At the G₀W₀@r2SCAN level, Ga2Se5 in C2/m, #12 shows a calculated Eg (G0W0) of 1.82 eV. According to G₀W₀@r2SCAN, O6Pb2Ti in Pbcn, #60 has a calculated Eg (G0W0) of 1.98 eV. At the G₀W₀@r2SCAN level, Ca2HfO4 in Pbam shows a calculated Eg (G0W0) of 6.27 eV. At the G₀W₀@r2SCAN level, CN2O2Y2 in P-3m1, #164 shows a calculated Eg (G0W0) of 5.97 eV. According to G₀W₀@r2SCAN, O12Pb3Ti2Zr in P2/c, #13 has a calculated Eg (G0W0) of 1.81 eV. According to G₀W₀@r2SCAN, Ca3WO6 in R3 (against: GaN) has a calculated Eg (G0W0) of 5.66 eV. When Ca3WO6 (P21/c) is measured, the band gap is 3.6 eV (powder, diffuse reflectance). At the G₀W₀@r2SCAN level, CMgO3 in Cmcm, #63 shows a calculated Eg (G0W0) of 8.42 eV. According to G₀W₀@r2SCAN, InNO4 in P21/c, #14 has a calculated Eg (G0W0) of 4.84 eV. At the G₀W₀@r2SCAN level, K4ZnAs2 in R-3m shows a calculated Eg (G0W0) of 1.96 eV. According to G₀W₀@r2SCAN, AlKTe2 in C2/c, #15 (against: water) has a calculated Eg (G0W0) of 3.67 eV. According to G₀W₀@r2SCAN, AlGeO6Sb in P42nm, #102 has a calculated Eg (G0W0) of 4.80 eV. At the G₀W₀@r2SCAN level, O4PbTi in Pca21, #29 shows a calculated Eg (G0W0) of 2.37 eV. According to G₀W₀@r2SCAN, KNaBaO2 in P21/m has a calculated Eg (G0W0) of 4.70 eV. According to G₀W₀@r2SCAN, AlBiO3 in R-3, #148 has a calculated Eg (G0W0) of 4.84 eV. At the G₀W₀@r2SCAN level, Ga3SbO6F2 in Cmmm shows a calculated Eg (G0W0) of 4.25 eV. According to G₀W₀@r2SCAN, B3Ba4LaO9Te in C2221, #20 has a calculated Eg (G0W0) of 5.27 eV. At the G₀W₀@r2SCAN level, beta-OPb (against: water) shows a calculated Eg (G0W0) of 3.11 eV. Experimentally, it has a band gap of 2.8 eV (massicot (β), approximate value). According to G₀W₀@r2SCAN, Hg2O4S4 in P-1, #2 has a calculated Eg (G0W0) of 2.61 eV. At the G₀W₀@r2SCAN level, Ba2F2S in P-3m1, #164 shows a calculated Eg (G0W0) of 5.56 eV. At the G₀W₀@r2SCAN level, KLiO in Cmce, #64 shows a calculated Eg (G0W0) of 5.34 eV. At the G₀W₀@r2SCAN level, O22P6PtSb2 in R-3, #148 shows a calculated Eg (G0W0) of 3.83 eV. At the G₀W₀@r2SCAN level, Al4B2O9 in Cmc21, #36 shows a calculated Eg (G0W0) of 8.70 eV. According to G₀W₀@r2SCAN, Cs4MgS3 in P-1 has a calculated Eg (G0W0) of 4.31 eV. According to G₀W₀@r2SCAN, PbBiGaHf2Ti3O16 in P-1 has a calculated Eg (G0W0) of 3.21 eV.